- hexagonal TiO2 in No. 194: SevenNet-l3i5+D3(BJ) (machine-learned potential) volume 24.6 Å³ per atom [lab value: TiO2 (P42/mnm): volume = 10.41 Å³/atom (diffraction)]
- rhombohedral Mg2Pt3Si in No. 166: r2SCAN volume 16.0 Å³ per atom
- Ca8As4BrClI2 in P2/m: PET-OMat-S (machine-learned potential) volume 29.8 Å³ per atom
- orthorhombic CsKAc2Cl8 in No. 74: HSE06 volume 33.3 Å³ per atom